crystal	symmetry	case	theory	remark	result	measured
rhodochrosite (MnCO3)	R-3c	neutral C vacancy defect, 40-atom simulation cell	DFT-r2SCAN	-	mean radial shift ⟨Δr⟩ of the defect's first neighbours (negative if inward) 0.393 Å; largest atomic shift in the host crystal 0.457 Å	-
ordered Ge0.2Si0.8	R3m	neutral Si vacancy defect (site 1 of 8), supercell size: 40 atoms, chemical potential limit: Si-rich	DFT-PBEsol	doubtful	formation energy 3.0 eV	-
ilmenite TiFeO3	R-3	-	DFT-HSE06	-	maximum local spin moment 3.439 μ_B	ordered moment = 4 μB (for Fe, approximate, neutron diffraction)
δ-MoN	P63mc	neutral interstitial C atom, supercell size: 32 atoms, chemical potential limit: Mo-rich	PET-MAD-S 1.6 (machine-learned potential)	-	formation energy 3.1 eV	-
O7 Sc2 Si1 Ti1	Cm	-	LAK	-	electron effective mass 3.21 m_0	-
A-type Sc2O3(11-20)	-	10.1 Å thick layer	DFT-PBE	-	VBM depth below vacuum 4.7 eV	-
As2 Ga2 In1 Sb1(11-20)	P3m1	8.6 Å thick layer	DFT-r2SCAN	doubtful: it includes the strain energy of another functional's geometry	surface energy γ 0.5 J m-2	-
baddeleyite-type NbNO(001)	-	7.7 Å thick layer	DFT-PBE	-	average distance from each atom to its closest neighbor 1.907 Å; height difference between the highest and lowest nuclei in the film 7.294 Å; min. internuclear distance 1.845 Å	-
Ge2 Ir1 Ni1 Pd2	P4/nmm	-	PET-OMat-S (machine-learned potential)	-	V/N 15 Å³/atom	-
Ag1 Te1 Tl1	Pnma	-	DFT-PBEsol	-	formation energy per atom -0.2 eV atom⁻¹	formation enthalpy = -63.59 kJ/mol (298 K, EMF)
ordered NiAs0.5Sb0.5	P-6m2	-	DFT-PBEsol	-	V/N 15 Å³/atom	-
Ge1 Se1 Sn1 Te1(11-20)	R3m	4.2 Å thick layer	DFT (LDA)	-	CBM depth below vacuum 4.0 eV	-
Bi2 Pt1(100)	I4/mmm	8.5 Å thick layer	DFT-PBE	-	vacuum work function 4.3 eV	-
H2 Li1 O2 P1	C2/m	two-dimensional crystal, 1-layer slab	HSE06@PBE	-	calculated lowest direct bandgap 6.811 eV	-
spinel FeSc2S4	-	-	MS2	doubtful: it includes the strain energy of another functional's geometry	formation energy per atom -1.5 eV atom⁻¹	-
Nb1 Si6 Ta2(001)	C222	6.6 Å thick layer	rev-vdW-DF2	-	density of electronic states g(E) within roughly 0.2 eV on either side of the Fermi level 0.864 states/eV per atom	-